compound & symmetry & system & functional & result & observed \\
\hline
ZnSnAsP & I212121 & +2.4% uniaxial strain along [100] & HSE06 & calculated smallest direct gap 1.079 eV; hole mass (harmonic mean over directions) 0.163 m_e; energy relative to the unstrained cell 2.906 meV/atom; uniaxial stress, positive in tension 1.728 GPa & - \\
C8H4N2 & P21/c & 0.5 GPa & DD-RSH-CAM & calculated smallest direct gap 5.767 eV & - \\
lutetium aluminum hydride LuAlH6 & R-3m & - & HSE06 & calculated smallest direct gap 3.811 eV & - \\
barium aluminum lead oxide BaAl2PbO6 & R-3 & - & rSCAN & calculated smallest direct gap 3.558 eV & - \\
indium gallium aluminum arsenide In2Ga2Al3As7 & R3m & - & HSE06 & calculated smallest direct gap 1.114 eV & - \\
lead bromide PbBr4 & C2/c & 8 GPa & r2SCAN & calculated smallest direct gap 1.089 eV & - \\
cesium yttrium scandium selenide Cs2YScSe4 & P-3m1 & (11-20)-plane biaxial strain: +3.6%, cell clamped out of plane & DD-r2SCANH & calculated smallest direct gap 3.403 eV & - \\
YOI & R-3m & ε_biax = +1.2% in the (0001) plane & HSE06+D3(BJ) & calculated smallest direct gap 3.474 eV & - \\
crystalline borazine (BNH2) & - & - & HISS & calculated smallest direct gap 7.314 eV; hole mass (harmonic mean over directions) 4.755 m_e & - \\
CsMg4SbP2 & P4/mmm & - & CAM-B3LYP & calculated smallest direct gap 4.382 eV & - \\
antiperovskite Ca3SnO & Pm-3m & ε = +1.5% along [111], all other strain components zero & HSE06 & calculated smallest direct gap 0.470 eV; energy relative to the unstrained cell 1.867 meV/atom; uniaxial stress, positive in tension 1.946 GPa & - \\
SnSi4O9 & C2 & - & r2SCAN0 & calculated smallest direct gap 5.435 eV & - \\
C2Cl4N3P & Cmcm & ε_biax = +1.5% in the (010) plane & rVV10 & calculated smallest direct gap 3.499 eV & - \\
Sn2Pt3S5Se5 & P3m1 & - & HSE06+D3(BJ) & calculated smallest direct gap 1.176 eV & - \\
HgInTeI & P3m1 & ε_biax = +1.6% in the (0001) plane & rVV10 & calculated smallest direct gap 0.499 eV & - \\
CuCNS & P63mc & - & DD-r2SCANH & calculated smallest direct gap 4.204 eV & CuCNS (rhombohedral beta-CuCNS, R3m): smallest direct gap = 3.84 eV (film, UV-vis absorption) \\
C6H7NO3 & P21/m & - & HISS & calculated smallest direct gap 5.181 eV & - \\
Al2SeSCl2 & Pm & +2.4% uniaxial strain along [010] & LDA & calculated smallest direct gap 3.180 eV & - \\
silver aluminum sulfide AgAlS2 & R3m & - & PBEsol & calculated smallest direct gap 1.740 eV & AgAlS2 (chalcopyrite, I-42d): band gap = 3.13 eV \\
thallium tin gallium fluoride TlSnGaF6 & P3 & - & r2SCAN+rVV10 & calculated smallest direct gap 4.675 eV & - \\
barium strontium lead sulfide Ba2SrPbS4 & P2/m & cell parameters taken from Ba2SrCaS4 & RS-DDH & calculated smallest direct gap 3.400 eV & - \\
C16H4Cl4N4 & P-1 & -0.5% biaxial strain in the (001) plane & HSE06+D3(BJ) & calculated smallest direct gap 2.349 eV; energy relative to the unstrained cell 0.014 meV/atom; mean in-plane stress, positive in tension -0.056 GPa & - \\
indium gallium aluminum arsenide InGa2Al3As6 & P3m1 & ε = +1.6% along [11-20], all other strain components zero & HSE06 & calculated smallest direct gap 1.263 eV; hole mass (harmonic mean over directions) 0.269 m_e; energy relative to the unstrained cell 1.399 meV/atom; uniaxial stress, positive in tension 1.648 GPa & - \\
LaHfPO6 & P312 & - & HSE06 & calculated smallest direct gap 5.082 eV; hole mass (harmonic mean over directions) 1.151 m_e & - \\